Benchmark for Co2(SeO3)F2 (Pnma)

### Volume
| source | value | notes |
|---|---|---|
| r²SCAN+U | 12.17 Å³/atom | calculated |
| lab | 12.16 Å³/atom | 293 K, diffraction |